Computed values

According to mBEEF, YTi3 (space group Cmcm) (on the lattice of ScTi3) has a density of states within about 0.2 eV of the Fermi level of 0.855 states/eV per atom.
At the hybrid DFT (HSE06) level, PbTa2O6 (space group C2/m) shows an elastic Debye temperature of 331.4 K.
According to DFT (PBEsol), CaPtAs2O8 (space group C2/m) has a static permittivity of 15.1.
According to DFT-LDA, CaPbC4N4S4 (space group C2) (remark: doubtful: it includes the strain energy of another functional's geometry) has an energy of formation of -0.19 eV per atom.
At the DFT (PBEsol) level, HfTa2CN2 (space group I4mm) shows a volume of 11.0 Å³ per atom.
According to PBEsol+U, SrPbF6 (space group R-3m) has a volume of 14.5 Å³ per atom. Experimentally, SrPbF6 (P42/mmc) has a volume of 15.20 Å³/atom (diffraction).
At the DFT (r2SCAN) level, w-BAs shows a computed band gap of 1.33 eV. Measurements on BAs (zincblende, F-43m) find a band gap of 1.83 eV (single crystal, UV-Vis transmission).
According to SevenNet-l3i5 (machine-learned potential), Rh2In2Sn (space group P-3m1) (+1.5% biaxial strain parallel to (0001)) has a lowest optical phonon at the zone centre (negative if imaginary) of 75.28 cm⁻¹.
At the DFT (PBEsol) level, fluorite-type PtSn2 shows an energy of formation of -0.48 eV per atom.
At the DFT-LDA level, SnPtS2Se2 (space group P-3m1) (+1% biaxial strain parallel to (0001)) (remark: doubtful: the gap is so narrow that the bands may be crossed or inverted) shows a computed smallest direct gap of 0.937 eV.
According to HSE06+BSE, SrLa2ZnO5 (space group I4/mcm) (remark: doubtful) has a binding energy of the lowest direct exciton of 0.441 eV and a refractive index at 589 nm with excitons of 2.126.
According to DFT (PBEsol), CaIrAu (space group Imma) has a bulk modulus of 137 GPa.
According to HISS, FePb (space group P6/mmm) has a net moment of 1.50 μB per atom.
At the DFT (r2SCAN) level, LaAu4Pd (space group F-43m) shows a density of states within about 0.2 eV of the Fermi level of 0.551 states/eV per atom, a Drude plasma energy (mean over directions) of 4.378 eV and a resistivity times mean free path, ρλ (mean over directions) of 13.91 10⁻¹⁶ Ω m².
At the DFT (PBEsol) level, TiAuIn (space group F-43m) shows an energy of formation of -0.31 eV per atom.
At the PBEsol+DMFT level, VZn3 (space group P63/mmc) shows a computed band gap of 0.00 eV.